DFT results

Calculations on SbBN2 (P-6m2) with DFT (r2SCAN) (remark: doubtful: it includes the strain energy of another functional's geometry) yield a formation energy from the elements of 1.1 eV per atom.
Measurements on ZnTiO3 (R-3) find a band gap of 3.06 eV. Calculations on ZnTiO3 (No. 167) with PBE0 yield a calculated minimum direct band gap of 4.809 eV.
Experiment gives SiSe2 (phase not stated) a band gap of 2.4 eV. Calculations on SiSe2 (No. 72) with HSE03 yield a calculated E_gap of 2.2 eV.
With DFT (PBEsol), we obtain for Ru3Ga (Fm-3m) a formation energy from the elements of 0.1 eV per atom.
With DFT (PBEsol), we obtain for a sheet of Ti2Te3S a work function of 5.0 eV.
With vdW-DF-cx, we obtain for TaVS5 (No. 38) a density of electronic states g(E) within roughly 0.2 eV on either side of the Fermi level of 0.554 states/eV per atom, a spin polarisation of the electronic states near the Fermi level of 32.80 % and a maximum site-projected spin moment of 0.808 μB.
With DFT (PBE), we obtain for Tm3Mn8In (P63/mmc) a formation energy from the elements of 0.0 eV per atom.
With MACE-MPA-0 (machine-learned potential), we obtain for HfNbTi2O8 (P2) a volume per atom of 13 Å^3/atom.
Calculations on ThIrCd (No. 189) with DFT (r2SCAN) yield a density of electronic states g(E) within roughly 0.2 eV on either side of the Fermi level of 0.713 states/eV per atom.
With hybrid DFT (HSE06), we obtain for ordered Mg0.75Zn0.25O (No. 156) a calculated E_gap of 3.7 eV.
With DFT-LDA, we obtain for PbCdSe2 (R-3m) a calculated minimum direct band gap of 0.619 eV.
With DFT (PBE), we obtain for Ba2YNbO6 (Fm-3m) a frequency of the lowest Γ-point optical mode (negative values denote imaginary frequencies) of -87.82 cm^-1, a mean clamped-ion dielectric constant of 4.801, a static refractive index n(0) averaged over directions of 2.191 and an optical birefringence (extraordinary minus ordinary) of 0.000.
With DFT-LDA, we obtain for Al3RhN (Pm-3m) (on the lattice of Fe3RhN) a compression modulus of 340 GPa.
With vdW-DF-cx, we obtain for a nanosheet of PdTiMoSe6 (in-plane εxx = εyy = +1.2%) a density of electronic states g(E) within roughly 0.2 eV on either side of the Fermi level of 0.247 states/eV per atom.
With DFT (PBEsol), we obtain for Sr2Mn2O5 (P4/mmm) (spins alternating (100) planes) a calculated E_gap of 0.0 eV.
Calculations on Cs2Pb2Cl3I3 (No. 115) with DFT (PBE) yield a CBM effective mass of 0.51 m0.
With DFT (PBE), we obtain for Rb3CsCl3I (No. 221) (-2% [110] uniaxial strain) a volume per atom of 43 Å^3/atom.
With DFT (PBE), we obtain for CoAgCu (P3m1) (-4.5% biaxial strain in the (0001) plane) a volume per atom of 13 Å^3/atom.
Calculations on VNbSiN (No. 160) (pressurized to 3 GPa) with DFT (r2SCAN) yield a volume per atom of 12 Å^3/atom.
Calculations on Ag5Cu2Sn5 (P3m1) with rev-vdW-DF2 yield a formation energy from the elements of 0.1 eV per atom.
With WC, we obtain for PtNi2 (No. 11) (ISPIN = 1) (remark: doubtful: it includes the strain energy of another functional's geometry) a total energy minus that of the run with ferromagnetic starting moments of 46.78 meV per Ni atom.
With DFT (PBEsol), we obtain for CrIr3Si4 (R3) a volume per atom of 13 Å^3/atom.
With DFT (PBEsol), we obtain for Fe4CoNi3 (No. 139) a cell parameter a of 4.964 angstrom, a unit-cell edge length c of 6.978 angstrom, a volumetric mass density of 8.855 g/cm³ and an average nearest-neighbor distance ⟨dNN⟩ of 2.474 angstrom.
When CaAu2Si2 (I4/mmm) is measured, the volume is 18.70 Å³/atom (diffraction). With SevenNet-l3i5 (machine-learned potential), we obtain for CaAu2Si2 (No. 139) a volume per atom of 19 Å^3/atom.